Computed values

According to r2SCAN+U, Li6FeBr8 [I4/mmm] has a ΔH_f of -1.6 eV/atom.
According to r2SCAN, Rh2AgB [R-3m] has a ΔH_f of -0.1 eV/atom.
At the r2SCAN level, Zr2IrPt [Amm2] shows a ΔH_f of -1.1 eV/atom.
According to r2SCAN, LaPd3O4 [Pm-3n] has a ΔH_f of -1.5 eV/atom.
According to r2SCAN, Cs2AmF6 [P-3m1] has a ΔH_f of -3.4 eV/atom.
According to r2SCAN, ScPd2Si2 [Cmc21] has a ΔH_f of -0.8 eV/atom.
At the r2SCAN+rVV10 level, Cs2CeP2S7 [C2] shows a ΔH_f of -1.2 eV/atom.
According to r2SCAN+rVV10, C11H11F5O3S [P-1] has a ΔH_f of -0.5 eV/atom.
According to r2SCAN, ordered BaMg2Ge1.5Si0.5 [P-4m2] has a ΔH_f of -0.5 eV/atom.
According to r2SCAN, Nd2WC2 [P42/mnm] has a ΔH_f of -0.3 eV/atom.
At the r2SCAN+rVV10 level, PdSe2S4Cl2 [P-1] shows a ΔH_f of -0.2 eV/atom.
According to r2SCAN+rVV10, FeZr6Br14 [Cmce] has a ΔH_f of -1.5 eV/atom.
At the r2SCAN level, Ba2Pt6GaSn [C2/m] shows a ΔH_f of -0.8 eV/atom.
Experiment gives GdFe2 (Fd-3m) a formation enthalpy of -34.79 kJ/mol, or -0.1202 eV/atom (298 K, solution calorimetry in molten Al). At the r2SCAN level, C15 GdFe2 shows a ΔH_f of 0.0 eV/atom.
According to r2SCAN, BaPtO3 [P63cm] has a ΔH_f of -1.7 eV/atom.
According to r2SCAN, ordered LaCu2Ge1.5Si0.5 [P-4m2] has a ΔH_f of -0.6 eV/atom.
According to r2SCAN, CaPd6Ge4 [P-6m2] has a ΔH_f of -0.6 eV/atom.
At the r2SCAN level, Y4RuCu2In [R-3m] shows a ΔH_f of -0.4 eV/atom.
According to r2SCAN, Dy5Ni2In4 [Pbam] has a ΔH_f of -0.6 eV/atom.
According to r2SCAN, MgPd3Au2 [P-62m] has a ΔH_f of -0.4 eV/atom.
At the r2SCAN level, Li2CaPuF8 [I-4] shows a ΔH_f of -3.8 eV/atom.
According to r2SCAN+U, Na2AgPuI6 [R3] has a ΔH_f of -1.2 eV/atom.
At the r2SCAN+rVV10 level, ordered Rb0.5K0.5PuCl4 [P2/m] shows a ΔH_f of -2.4 eV/atom.
According to r2SCAN+U, AgNi2AsO6 [R3] has a ΔH_f of -1.0 eV/atom.